Simulation summary

With PBEsol, we obtain for Ir2P in Fm-3m an a-axis lattice constant of 5.540 Å, a volumetric mass density of 16.23 g/cm³ and a nearest-neighbor distance averaged over all atoms of 2.399 Å. Experiment gives Ir2P (Fm-3m) a = 5.546 Å (cubic) and a density of 16.163 g/cm³ (x-ray).
Calculations on PdPt7GeSi7 in Pm with PBEsol yield an a-axis lattice constant of 5.601 Å, a b-axis lattice constant of 3.593 Å, a lattice parameter c of 11.94 Å, a volumetric mass density of 12.04 g/cm³, a nearest-neighbor distance averaged over all atoms of 2.427 Å and a cell angle beta (conventional cell) of 90.02 deg.
Calculations on WAs2 in C2/m (under uniaxial strain of +3% in the [100] direction) with PBE yield an a-axis lattice constant of 9.446 Å, a b-axis lattice constant of 3.331 Å, a lattice parameter c of 7.751 Å, a volumetric mass density of 10.47 g/cm³, a nearest-neighbor distance averaged over all atoms of 2.601 Å and a minimum first-shell distance around As of 2.542 Å. Experiment gives WAs2 (C2/m) a = 9.079, b = 3.318, c = 7.692 Å (on the paper's own axes).
With r2SCAN, we obtain for PbBiFeTiO6 in Imm2 (+3% biaxial strain in the (001) plane) an a-axis lattice constant of 5.548 Å, a b-axis lattice constant of 5.559 Å, a lattice parameter c of 8.650 Å, a volumetric mass density of 7.668 g/cm³, a nearest-neighbor distance averaged over all atoms of 1.997 Å and a minimum first-shell distance around Bi of 2.285 Å.
With PBEsol, we obtain for NbV2TiO8 in Cmmm (biaxially strained by -1.5% in the (001) plane) an a-axis lattice constant of 6.416 Å, a b-axis lattice constant of 6.437 Å, a lattice parameter c of 5.935 Å, a volumetric mass density of 5.022 g/cm³, a nearest-neighbor distance averaged over all atoms of 1.935 Å and a minimum first-shell distance around V of 1.906 Å.
Calculations on wurtzite CdTe in P63mc with PBE yield an a-axis lattice constant of 4.676 Å, a lattice parameter c of 7.665 Å, a volumetric mass density of 5.492 g/cm³, a nearest-neighbor distance averaged over all atoms of 2.866 Å, a minimum first-shell distance around Cd of 2.866 Å and a longest center-to-vertex distance in the Cd coordination polyhedron of 2.871 Å. As measured, it has a = 4.57, c = 7.47 Å (hexagonal) and a density of 5.9 g/cm³ (wurtzite, 300 K).
Calculations on Ti4CN3 in C2/m (biaxially strained by +1% in the (010) plane) with PBE yield an a-axis lattice constant of 10.12 Å, a b-axis lattice constant of 3.000 Å, a lattice parameter c of 5.278 Å, a volumetric mass density of 5.167 g/cm³, a nearest-neighbor distance averaged over all atoms of 2.132 Å and a minimum first-shell distance around Ti of 2.130 Å.
With r2SCAN, we obtain for ZnCd3S3Se in Pm (under uniaxial strain of +2.25% in the [010] direction) an a-axis lattice constant of 6.685 Å, a b-axis lattice constant of 4.212 Å, a lattice parameter c of 7.068 Å, a volumetric mass density of 4.821 g/cm³, a nearest-neighbor distance averaged over all atoms of 2.460 Å and a minimum first-shell distance around Cd of 2.538 Å.
With PBEsol, we obtain for Mg2SnGeN4 in Pc (+1% uniaxial strain along [001]) an a-axis lattice constant of 5.341 Å, a b-axis lattice constant of 5.695 Å, a lattice parameter c of 8.668 Å, a volumetric mass density of 4.771 g/cm³, a nearest-neighbor distance averaged over all atoms of 1.945 Å and a minimum first-shell distance around Mg of 2.063 Å.
With PBEsol, we obtain for Hf2CaBaO6 in Pm an a-axis lattice constant of 4.163 Å, a b-axis lattice constant of 5.818 Å, a lattice parameter c of 5.816 Å, a volumetric mass density of 7.431 g/cm³, a nearest-neighbor distance averaged over all atoms of 2.145 Å and a cell angle beta (conventional cell) of 90.62 deg.
With PBEsol, we obtain for rock-salt CsI (biaxially strained by +3% in the (111) plane) an a-axis lattice constant of 7.681 Å, a volumetric mass density of 3.822 g/cm³, a nearest-neighbor distance averaged over all atoms of 3.840 Å, a minimum first-shell distance around Cs of 3.840 Å, a longest center-to-vertex distance in the Cs coordination polyhedron of 3.840 Å and an out-of-plane strain normal to (111) of -4.259 %. Experimentally, unstrained CsI (Pm-3m) has a density of 4.52 g/cm³ (single crystal, 293 K). Experimentally, unstrained CsI (β, rock-salt, Fm-3m) has a = 7.66 Å.
Calculations on HfZr2TiO8 in Amm2 (at 12 GPa) with PBE yield an a-axis lattice constant of 3.511 Å, a b-axis lattice constant of 7.011 Å, a lattice parameter c of 10.20 Å, a volumetric mass density of 7.101 g/cm³, a nearest-neighbor distance averaged over all atoms of 2.007 Å and a minimum first-shell distance around Zr of 2.018 Å.
With PBEsol, we obtain for a sheet of MoReTe4 an a-axis lattice constant of 3.348 Å, a b-axis lattice constant of 6.167 Å, a nearest-neighbor distance averaged over all atoms of 2.677 Å, an out-of-plane distance between the outermost atoms of 4.023 Å, a minimum first-shell distance around Mo of 2.713 Å and a longest center-to-vertex distance in the Mo coordination polyhedron of 2.942 Å.
With PBE+D3(BJ), we obtain for TiS3 in P21/m an a-axis lattice constant of 4.898 Å, a b-axis lattice constant of 3.375 Å, a lattice parameter c of 8.667 Å, a volumetric mass density of 3.366 g/cm³, a nearest-neighbor distance averaged over all atoms of 2.247 Å and a cell angle beta (conventional cell) of 97.17 deg. As measured, TiS3 (P21/m) has a = 4.968, b = 3.401, c = 8.81 Å (295 K, powder X-ray diffraction, on the paper's own axes) and a density of 3.22 g/cm³ (pycnometry).
Calculations on AlInN2 in P3m1 (biaxially strained by -1.5% in the (0001) plane) with LDA yield an a-axis lattice constant of 3.234 Å, a lattice parameter c of 5.459 Å, a volumetric mass density of 5.703 g/cm³, a nearest-neighbor distance averaged over all atoms of 1.930 Å, a minimum first-shell distance around N of 1.850 Å and a longest center-to-vertex distance in the N coordination polyhedron of 2.151 Å.
Calculations on Au2ZnSnSe4 in I-42m with PBEsol yield an a-axis lattice constant of 5.844 Å, a lattice parameter c of 11.97 Å, a volumetric mass density of 7.259 g/cm³ and a nearest-neighbor distance averaged over all atoms of 2.514 Å.
Calculations on P5I2 in R-3m with PBE+D3(BJ) yield an a-axis lattice constant of 3.491 Å, a lattice parameter c of 41.75 Å, a volumetric mass density of 4.621 g/cm³ and a nearest-neighbor distance averaged over all atoms of 2.539 Å.
With PBEsol, we obtain for VMoTa2C4 in R-3m an a-axis lattice constant of 3.085 Å, a lattice parameter c of 29.86 Å, a volumetric mass density of 11.28 g/cm³, a nearest-neighbor distance averaged over all atoms of 2.161 Å, a minimum first-shell distance around C of 2.124 Å and a longest center-to-vertex distance in the C coordination polyhedron of 2.201 Å.
Calculations on Fe3TeO6 in R3 (+0.75% uniaxial strain along [0001]) with PBE yield an a-axis lattice constant of 5.279 Å, a lattice parameter c of 14.14 Å, a volumetric mass density of 5.711 g/cm³, a nearest-neighbor distance averaged over all atoms of 2.009 Å, a minimum first-shell distance around Fe of 1.963 Å and a longest center-to-vertex distance in the Fe coordination polyhedron of 2.158 Å.
Calculations on ZrSi3C2Ge2 in P3m1 (under an applied pressure of 5 GPa) with PBEsol yield an a-axis lattice constant of 3.072 Å, a lattice parameter c of 13.89 Å, a volumetric mass density of 5.041 g/cm³, a nearest-neighbor distance averaged over all atoms of 2.106 Å, a minimum first-shell distance around Zr of 2.630 Å and a longest center-to-vertex distance in the Zr coordination polyhedron of 3.072 Å.
Calculations on AgNiMn2 in P4/mmm with PBE yield an a-axis lattice constant of 2.871 Å, a lattice parameter c of 7.035 Å, a volumetric mass density of 7.914 g/cm³ and a nearest-neighbor distance averaged over all atoms of 2.614 Å.
With PBEsol, we obtain for TiHfO4 in I-4m2 an a-axis lattice constant of 3.878 Å, a lattice parameter c of 10.03 Å, a volumetric mass density of 6.396 g/cm³ and a nearest-neighbor distance averaged over all atoms of 1.978 Å. Experiment gives TiHfO4 (Pbcn) a density of 7.21 g/cm³.
Calculations on VWS4 in P-6m2 (under uniaxial strain of -1% in the [1-100] direction) with PBE+D3(BJ) yield an a-axis lattice constant of 3.125 Å, a lattice parameter c of 11.86 Å, a volumetric mass density of 5.975 g/cm³, a nearest-neighbor distance averaged over all atoms of 2.365 Å, a minimum first-shell distance around S of 2.334 Å and a longest center-to-vertex distance in the S coordination polyhedron of 2.405 Å.
With PBEsol, we obtain for AgZn2GaO4 in P2/m an a-axis lattice constant of 5.406 Å, a b-axis lattice constant of 2.958 Å, a lattice parameter c of 6.244 Å, a volumetric mass density of 6.862 g/cm³, a nearest-neighbor distance averaged over all atoms of 2.008 Å and a cell angle beta (conventional cell) of 115.5 deg.
Calculations on Sn2ZrBa3O9 in P4/mmm (under an applied pressure of 2 GPa) with PBEsol yield an a-axis lattice constant of 4.145 Å, a lattice parameter c of 12.36 Å, a volumetric mass density of 6.918 g/cm³, a nearest-neighbor distance averaged over all atoms of 2.231 Å, a minimum first-shell distance around O of 2.046 Å and a longest center-to-vertex distance in the O coordination polyhedron of 2.083 Å.
Calculations on ReMoS3Se in P-6m2 (biaxially strained by +2% in the (0001) plane) with PBE+D3(BJ) yield an a-axis lattice constant of 3.201 Å, a lattice parameter c of 24.29 Å, a volumetric mass density of 7.048 g/cm³, a nearest-neighbor distance averaged over all atoms of 2.424 Å, a minimum first-shell distance around S of 2.368 Å and a longest center-to-vertex distance in the S coordination polyhedron of 2.414 Å.
Calculations on VNbO5 in Cc (under uniaxial strain of +3% in the [001] direction) with PBE yield an a-axis lattice constant of 12.35 Å, a b-axis lattice constant of 4.814 Å, a lattice parameter c of 5.756 Å, a volumetric mass density of 4.475 g/cm³, a nearest-neighbor distance averaged over all atoms of 1.779 Å and a minimum first-shell distance around Nb of 1.818 Å.
With PBE+D3(BJ), we obtain for Al3Ga5Se6S2 in P3m1 (biaxially strained by -1% in the (0001) plane) an a-axis lattice constant of 3.681 Å, a lattice parameter c of 32.03 Å, a volumetric mass density of 4.275 g/cm³, a nearest-neighbor distance averaged over all atoms of 2.429 Å, a minimum first-shell distance around Al of 2.436 Å and a longest center-to-vertex distance in the Al coordination polyhedron of 2.563 Å.
Calculations on Bi3SbSeTe5 in Cm (biaxially strained by +2% in the (100) plane) with PBE+D3(BJ) yield an a-axis lattice constant of 19.70 Å, a b-axis lattice constant of 4.398 Å, a lattice parameter c of 7.628 Å, a volumetric mass density of 7.422 g/cm³, a nearest-neighbor distance averaged over all atoms of 3.033 Å and a minimum first-shell distance around Se of 2.870 Å.
With PBEsol, we obtain for AgZr2 in I4/mmm an a-axis lattice constant of 3.215 Å, a lattice parameter c of 11.90 Å, a volumetric mass density of 7.838 g/cm³ and a nearest-neighbor distance averaged over all atoms of 2.983 Å. As measured, it has a = 3.246, c = 12.004 Å (diffraction).
With PBEsol, we obtain for Ti2GaSeS2 in C2 (+2.4% uniaxial strain along [010]) an a-axis lattice constant of 7.444 Å, a b-axis lattice constant of 6.074 Å, a lattice parameter c of 4.618 Å, a volumetric mass density of 5.204 g/cm³, a nearest-neighbor distance averaged over all atoms of 2.468 Å and a minimum first-shell distance around Ga of 2.461 Å.
With PBEsol, we obtain for W3ZrSi4 in Pmm2 (under uniaxial strain of +1% in the [010] direction) an a-axis lattice constant of 3.079 Å, a b-axis lattice constant of 7.736 Å, a lattice parameter c of 5.147 Å, a volumetric mass density of 10.23 g/cm³, a nearest-neighbor distance averaged over all atoms of 2.554 Å and a minimum first-shell distance around W of 2.493 Å.